Computed values

* TiIrO4, (100) film, thickness ≈ 10 Å, indexed as {110} in the underlying tetragonal cell, S substituted for the outermost O: PBE E_vac − EF 6.16 eV
* rhombohedral lithium aluminum hexahydride (Li3AlH6) (space group R-3): r2SCAN a-axis lattice constant 7.960 Å, unit-cell edge length c 9.373 Å; vs observed: a = 8.071, c = 9.513 Å (diffraction)
* Nb2W3 (space group I4/mmm), neutral W-on-Nb antisite, 25-atom cell, W-rich: LAK (remark: doubtful: it includes the strain energy of another functional's geometry) defect formation enthalpy ΔHf -0.18 eV
* rock-salt zinc oxide (110) surface, t_film = 10.7 Å: r2SCAN calculated VBM–CBM gap 0.26 eV; vs observed: bulk ZnO (P63mc): band gap 3.37 eV (300 K)
* Li2MnCoAs2 (space group P-4m2), (001) surface, 12.4 Å film: LDA (remark: doubtful) E_vac − EF 3.17 eV
* MgGeO3 (space group C2/m): PBEsol frequency of the lowest Γ-point optical mode (negative values denote imaginary frequencies) 134.2 1/cm, ⟨ε∞⟩ 3.700, zero-frequency electronic refractive index (directional average) 1.923; vs observed: MgGeO3 (phase not stated): refractive index 1.755 (at 589 nm, middle principal value)
* tetragonal PbHg2Sn2S5 (space group I4/mmm): PBEsol formation energy from the elements -0.35 eV/atom
* body-centered cubic tantalum (111) surface, t_film = 13.3 Å: spline MEAM (force field) surface energy γ 3.56 J m⁻²; vs observed: Ta (Im-3m): mean surface energy 2.5 J/m² (at the melting point)
* trigonal In2NP (11-20) surface (space group P3m1), t_film = 5.7 Å: LDA (remark: doubtful: it includes the strain energy of another functional's geometry) surface energy γ 0.76 J m⁻²
* hexagonal Na3Li3Bi2 (11-20) surface (space group P-6m2), t_film = 5.2 Å: PBE surface energy γ 0.27 J m⁻²
* tetragonal TaVC2 (110) surface (space group P4/mmm), t_film = 10.9 Å: r2SCAN average DOS within approximately ±0.2 eV of the Fermi level 0.518 states/eV per atom
* rhombohedral Al4HfZrC5 (space group R3m), point defect V_Al⁰ (site 2 of 4), cell size N_atoms = 33: PBEsol average DOS within approximately ±0.4 eV of the Fermi level 0.268 states/eV per atom
* rhombohedral cadmium silicon arsenide (CdSiAs2) (space group R3m), (11-20) face, t_film = 4.2 Å: PET-OMat-S (machine-learned potential) surface energy γ 0.21 J m⁻²
* SnSi3 (space group P3m1), Bi substituting for Sn, 1 in 9: r2SCAN a-axis lattice constant 4.039 Å, unit-cell edge length c 6.677 Å, mean distance between the dopant and its 4 nearest neighbours 2.659 Å, ΔV_atom/V_atom 0.514 %
* tetragonal rutile tin dioxide: PBEsol atomic volume 12.2 Å^3/atom; vs observed: volume 11.91 Å³/atom (diffraction)
* orthorhombic ruthenium diselenide (RuSe2) (space group Pnnm), (100) face, t_film = 7.4 Å: PBE nearest-neighbor distance averaged over all atoms 2.411 Å, film thickness measured between the outermost atomic centers 6.894 Å, shortest interatomic distance 2.362 Å